DFT results

hybrid DFT (HSE06) run on kesterite-type Cu₂ZnGeS₄, -1% strain applied along the [110] axis finished: photon energy at which the absorption coefficient reaches 10 μm⁻¹ = 2.671 eV, R(589 nm) = 25.63 %, RI at 589 nm = 3.045, imaginary refractive index (589 nm) = 0.122, RI at 193 nm = 2.511, imaginary refractive index (193 nm) = 1.318 [experiment: unstrained Cu2ZnGeS4 (I-4): refractive index = 2.65 (at 886 nm, variable-angle spectroscopic ellipsometry)]
TASK run on Mg₃BN₃ (P4/mmm), (001) in-plane biaxial strain of +1% finished: photon energy at which the absorption coefficient reaches 10 μm⁻¹ = 4.498 eV, R(589 nm) = 12.06 %, RI at 589 nm = 2.062, imaginary refractive index (589 nm) = 0.057, RI at 193 nm = 2.224, imaginary refractive index (193 nm) = 0.415
B3LYP run on Pb2Li2STeF2 (P4mm), on the lattice of Ba2Li2STeF2 finished: photon energy at which the absorption coefficient reaches 10 μm⁻¹ = 3.478 eV, R(589 nm) = 19.99 %, RI at 589 nm = 2.617, imaginary refractive index (589 nm) = 0.000, RI at 193 nm = 1.393, imaginary refractive index (193 nm) = 1.786
r²SCAN+D3(BJ) run on TiPtO₄ (C2/m) finished: photon energy at which the absorption coefficient reaches 10 μm⁻¹ = 2.578 eV, R(589 nm) = 25.17 %, RI at 589 nm = 3.011, imaginary refractive index (589 nm) = 0.073, RI at 193 nm = 2.135, imaginary refractive index (193 nm) = 1.699
hybrid DFT (HSE06) run on Bi₂TeO₆ (Cmce), at 6 GPa finished: photon energy at which the absorption coefficient reaches 10 μm⁻¹ = 4.240 eV, R(589 nm) = 15.32 %, RI at 589 nm = 2.286, imaginary refractive index (589 nm) = 0.000, RI at 193 nm = 3.111, imaginary refractive index (193 nm) = 1.099
GW (G₀W₀@HSE06) run on ordered Sc₂Te₀.₅Se₂.₅ (C2) finished: photon energy at which the absorption coefficient reaches 10 μm⁻¹ = 2.684 eV, R(589 nm) = 30.11 %, RI at 589 nm = 3.432, imaginary refractive index (589 nm) = 0.001, RI at 193 nm = 2.033, imaginary refractive index (193 nm) = 2.066
DFT (PBEsol) run on La₂ScAlO₆ (R3̄) finished: photon energy at which the absorption coefficient reaches 10 μm⁻¹ = 4.698 eV, R(589 nm) = 15.98 %, RI at 589 nm = 2.332, imaginary refractive index (589 nm) = 0.000, RI at 193 nm = 2.552, imaginary refractive index (193 nm) = 1.023
TPSSh run on Mg₂Ge₃ZnO₆ (Pm) finished: photon energy at which the absorption coefficient reaches 10 μm⁻¹ = 2.681 eV, R(589 nm) = 16.69 %, RI at 589 nm = 2.381, imaginary refractive index (589 nm) = 0.000, RI at 193 nm = 2.362, imaginary refractive index (193 nm) = 0.918